Calculated properties

In3PAs2 (I-4m2) by PET-OMat-S (machine-learned potential) (remark: without LO-TO splitting) → highest-frequency Γ mode without LO–TO splitting 286 cm-1
W2MoTaN4 (P3m1), -3.6% uniaxial strain along [1-100] by PBEsol → lattice constant a 2.779 Å, lattice constant c 11.60 Å, theoretical density 14.64 g/cm3, average nearest-neighbor distance ⟨dNN⟩ 2.136 Å, shortest Ta–neighbor distance in the first coordination shell 2.213 Å, longest Ta–neighbour distance in the first coordination sphere 2.259 Å
MoCrN₂ (No. 164), under biaxial strain of -0.5% in the (101̄0) plane by PBE (remark: doubtful) → average volume per atom 9.1 A^3/atom
FeLi₂O₃ (No. 36) by PBEsol → formation energy from the elements -1.65 eV atom⁻¹
Cd₂K₃Cl₇ (No. 139), under biaxial strain of -2.25% in the (100) plane by PBE → calculated Eg 2.48 eV
Nb₂S₃Se (No. 156) by PBE → density of states within about 0.2 eV of the Fermi energy 0.878 states/eV per atom
HfSSe (P3m1), +0.5% biaxial strain in the (0001) plane by PBE+D3(BJ) → E(ε) − E(0) 0.489 meV atom⁻¹, average in-plane stress (σxx + σyy)/2 (tensile > 0) 0.761 GPa
TlAlF₄ (thallium tetrafluoroaluminate) (No. 140), under biaxial strain of +1.5% in the (110) plane by HSE06@PBE → calculated Eg 5.28 eV
GeSi₂O₆ (No. 5) by PBE → shortest Si–neighbor distance in the first coordination shell 1.627 Å, longest Si–neighbour distance in the first coordination sphere 1.637 Å
Ta2WMo2 (Fmmm), +1.6% uniaxial strain along [001] by PET-OMAD-S (machine-learned potential) → E(ε) − E(0) 2.509 meV atom⁻¹, σ (uniaxial, tension positive) 3.077 GPa
In₂O₃ (indium oxide) (No. 62) by HSE06@PBE → calculated Eg 1.51 eV [observed: In2O3 (Ia-3): band gap = 2.95 eV (ceramic, diffuse reflectance)]
rutile (titanium dioxide) by PET-MAD-S 1.6 (machine-learned potential) → average volume per atom 10.4 A^3/atom [observed: volume = 10.40 Å³/atom (diffraction)]
PbSi₅C₄Ge₂ (No. 25) by PET-OMat-S (machine-learned potential) → lowest zone-centre optic mode frequency (negative when imaginary) 71.94 cm-1
WMoCuAl5 (P4/mmm), -0.8% biaxial strain in the (001) plane by revTPSS → calculated Eg 0.00 eV
Tl₄C₃ (No. 166) by PBE+D3(BJ) → calculated Eg 0.00 eV
PdSeS (Pca21), +1.6% biaxial strain in the (001) plane, other dimensions held by rev-vdW-DF2 → average nearest-neighbor distance ⟨dNN⟩ 2.311 Å, shortest Se–neighbor distance in the first coordination shell 2.279 Å, longest Se–neighbour distance in the first coordination sphere 2.494 Å